First-principles data

Q: What does r2SCAN meta-GGA give for Si (Ia-3) (at 3 GPa)?
A: The volume is 17.8 Å³/atom.
Experiment gives Si (Ia-3) at ambient pressure a volume of 18.26 Å³/atom (diffraction).

Q: What does DFT (PBE) give for Lu2CdS4 (Fd-3m) (+1.6% biaxial strain in the (001) plane)?
A: The volume is 24.8 Å³/atom.
In the lab, unstrained Lu2CdS4 (Fd-3m) shows a volume of 23.41 Å³/atom (diffraction).